Simulation summary

Compound	Symmetry	Case	experiment	Method	Remark	Enthalpy of formation [eV atom⁻¹]
tetragonal HfS₄Zr	P4̄m2	-	-	PBE	doubtful: it includes the strain energy of another functional's geometry	-1.33
hexagonal MoReSe₄	P6̄m2	-	-	r2SCAN	doubtful: it includes the strain energy of another functional's geometry	-0.40
Mg2InGaO5	P63/mmc	-	-	SevenNet-l3i5 (machine-learned potential)	-	-2.16
Ni4Co4CN	P4/mmm	-	-	MACE-MPA-0 (machine-learned potential)	-	0.15
orthorhombic Co₃RuSi₈	Pmmm	-	-	PET-OMat-S (machine-learned potential)	-	-0.39
L12 Au₃Pd	Pm3̄m	-	Au3Pd (alloy, Fm-3m): formation enthalpy -32 kJ/mol (298 K, direct reaction calorimetry)	rSCAN	doubtful: it includes the strain energy of another functional's geometry	-0.06
tetragonal Hf₂NS	P4/mmm	-	-	PBEsol	-	-1.36
tetragonal CuGaRe₂	P4/mmm	-	-	PET-OMat-S (machine-learned potential)	-	0.45
rhombohedral AlN₅Sc₃Y	R3m	-	-	LDA	doubtful: it includes the strain energy of another functional's geometry	-2.02
tetragonal BrClCs₂I₄Sn	I4mm	-	-	PBEsol	-	-1.24
rhombohedral Cu₄Fe₁₀Ge₅Mn	R3̄m	-	-	PBE	-	0.05
EuAl2Se4	Cccm	-	-	PBE+U	-	-1.52
ZrAuSiAs	P4/nmm	-	-	SevenNet-l3i5 (machine-learned potential)	-	-0.50
tetragonal Ge₂PbSi	P4̄m2	-	-	r2SCAN	doubtful: it includes the strain energy of another functional's geometry	0.22
GeSi3O8	P312	P312 order with 38% unlike pairs	-	TPSS	doubtful: it includes the strain energy of another functional's geometry	-2.58
tetragonal LiO₆PZr₂	P4/mmm	-	-	PBE	-	-1.86
orthorhombic GePt₂Si	Pmn2₁	-	-	PBEsol	-	-0.62
monoclinic CdMg₄O₆Zn	P2/m	-	-	PBEsol+D3	doubtful: it includes the strain energy of another functional's geometry	-2.27
rhombohedral C₂SiTi	R3m	-	-	BLYP	-	-0.24
orthorhombic AsFeO₂S	Pmm2	-	-	rev-vdW-DF2	-	-0.53
TaPtSe2Te2	P2/m	-	-	PBE+D3(BJ)	-	-0.31
W2CSi	P-6m2	-	-	r2SCAN	-	0.02
rhombohedral AuZn	R3̄m	-	AuZn (Pm-3m): formation enthalpy -46.1 kJ/mol (298 K)	MACE-MPA-0 (machine-learned potential)	-	-0.14
hexagonal Li₂Pt	P6/mmm	-	-	PBE	-	-0.53
tetragonal NbO₆TaTl₂	P4/mmm	-	-	MACE-MPA-0+D3(BJ) (machine-learned potential)	-	-2.26
hexagonal TiP (titanium monophosphide)	P6₃/mmc	-	formation enthalpy -283 kJ/mol, or -1.47 eV/atom (hexagonal, 298 K)	RPBE	doubtful: it includes the strain energy of another functional's geometry	-1.18
ScAlSb2	P4/mmm	-	-	SevenNet-l3i5 (machine-learned potential)	-	-0.40
cubic Mg₃Te₄Zn	P4̄3m	-	-	LDA	-	-0.71
monoclinic CdFe₂GeO₅	P2₁/m	-	-	PBE+U	-	-1.64
hexagonal Ge₃HfNi₆Si₃	P6̄m2	-	-	PBE	doubtful: it includes the strain energy of another functional's geometry	-0.39
Sn3PbSi	R3m	-	-	PBE	-	0.19
orthorhombic AsGa₄Sb₃	Amm2	-	-	PBE+D3	doubtful: it includes the strain energy of another functional's geometry	-0.20